{"compound": "cubic Laves phase CaPt₂", "method": "PET-OMat-S (machine-learned potential)", "cell volume per atom [Å3/atom]": 19.1}
{"compound": "HfZr2Ti2N5", "space_group": "C2/m", "system": "+2% biaxial strain in the (001) plane", "method": "PBE", "cell volume per atom [Å3/atom]": 11.4}
{"compound": "In₂GaAsSb₂", "space_group": "P3m1", "method": "PBE", "cell volume per atom [Å3/atom]": 32.1}
{"compound": "Hf₂CN", "space_group": "R3̄m", "method": "CHGNet 0.3.0 (machine-learned potential)", "cell volume per atom [Å3/atom]": 12.1}
{"compound": "MnFePtNi", "space_group": "P4mm", "system": "(100) in-plane biaxial strain of -1.5%", "method": "MACE-MPA-0 (machine-learned potential)", "cell volume per atom [Å3/atom]": 13.1}
{"compound": "Ga₂PN", "space_group": "P4̄m2", "system": "at 2 GPa", "method": "MACE-MPA-0 (machine-learned potential)", "cell volume per atom [Å3/atom]": 15.7}
{"compound": "MnPtPd₂Ni₄", "space_group": "Pmmm", "method": "PBE", "cell volume per atom [Å3/atom]": 13.0}
{"compound": "HfSiO₄", "space_group": "P4̄m2", "method": "SevenNet-l3i5 (machine-learned potential)", "cell volume per atom [Å3/atom]": 10.3, "expt.": "HfSiO4 (I41/amd): volume = 10.73 Å³/atom (diffraction)"}